Within optB88-vdW, TlInP2Se6 [P-1] is found to have a mean atomic volume of 27.2 Å^3/atom. Experimentally, it has a volume of 26.06 Å³/atom (175 K, diffraction). Ti3O5(OH)2 [C2/m] was studied in vdW-DF3-opt2, where its mean atomic volume equals 11.6 Å^3/atom. Measurements on it find a volume of 11.31 Å³/atom (300 K, diffraction). Within revTPSS, monoclinic As2Te3 is found to have a mean atomic volume of 28.6 Å^3/atom. In experiments on it, the volume is 28.47 Å³/atom (diffraction). CsGeB3O7 [Pna21] was studied in HSE, where its mean atomic volume equals 14.2 Å^3/atom. When it is measured, the volume is 13.69 Å³/atom (293 K, diffraction). Within RPBE, Gd5Si3 (gadolinium silicide) [P63/mcm] is found to have a mean atomic volume of 26.3 Å^3/atom. As measured, it has a volume of 25.19 Å³/atom (diffraction). Within r²SCAN+rVV10, Bi12GeO20 [I23] is found to have a mean atomic volume of 15.7 Å^3/atom. Experiment gives it a volume of 15.82 Å³/atom (diffraction). Within HSEsol, BaZnF4 (barium zinc fluoride) [Cmc21] is found to have a mean atomic volume of 14.6 Å^3/atom. As measured, it has a volume of 14.87 Å³/atom (200 K, diffraction). chalcopyrite AgFeSe2 was studied in MS2, where its mean atomic volume equals 23.5 Å^3/atom. TlBiS2 (thallium bismuth sulfide) [R-3m] was studied in rev-vdW-DF2, where its mean atomic volume equals 27.1 Å^3/atom. Experiment gives it a volume of 26.59 Å³/atom (295 K, diffraction). Within PET-OMATPES (a learned potential that was trained on r²SCAN), at its own relaxed structure and not DFT's, orthorhombic BaH2 is found to have a mean atomic volume of 18.2 Å^3/atom. As measured, it has a volume of 18.54 Å³/atom (diffraction). MoPt2-type VPt2 was studied in r²SCAN+D3, where its mean atomic volume equals 14.3 Å^3/atom. In the lab, it shows a volume of 14.39 Å³/atom (diffraction). hexagonal CrH [P63/mmc] was studied in PBE+D3, where its mean atomic volume equals 6.5 Å^3/atom. A15 V3Ge [Pm-3n] was studied in HSE06+D3, where its mean atomic volume equals 12.6 Å^3/atom. Measurements on it find a volume of 13.69 Å³/atom (diffraction). Within HSE06+D3, chalcopyrite CuGaS2 is found to have a mean atomic volume of 18.2 Å^3/atom. In experiments on it, the volume is 18.72 Å³/atom (diffraction). 1T-TiTe2 [P-3m1] was studied in r²SCAN0, where its mean atomic volume equals 29.1 Å^3/atom. Experimentally, it has a volume of 26.76 Å³/atom (diffraction). Within DFT-LDA, HoPt3 intermetallic [Pm-3m] is found to have a mean atomic volume of 16.2 Å^3/atom. Experimentally, it has a volume of 16.71 Å³/atom (diffraction). rock-salt CaSe was studied in r²SCAN+rVV10, at 300 K with vibrations, where its mean atomic volume equals 26.1 Å^3/atom. Within rev-vdW-DF2, mullite-type PbAlO(BO3) is found to have a mean atomic volume of 11.6 Å^3/atom. When it is measured, the volume is 11.33 Å³/atom (diffraction). Within GGA-PBE, Eu9MgB20O41S2 [P63/m] is found to have a mean atomic volume of 10.4 Å^3/atom. CsVO3 [Pbcm] was studied in HSEsol, where its mean atomic volume equals 18.9 Å^3/atom. Experimentally, CsVO3 (Pbcm) has a volume of 19.11 Å³/atom (diffraction). Within optB86b-vdW, Zr2InC MAX phase is found to have a mean atomic volume of 18.2 Å^3/atom. NaCl-type YS was studied in r²SCANh, where its mean atomic volume equals 21.0 Å^3/atom. When it is measured, the volume is 20.65 Å³/atom (diffraction). Within SCAN, ZnSc2S4 thiospinel is found to have a mean atomic volume of 20.5 Å^3/atom. Within AM05, BaSrTi2O6 [Fm-3m] is found to have a mean atomic volume of 12.2 Å^3/atom.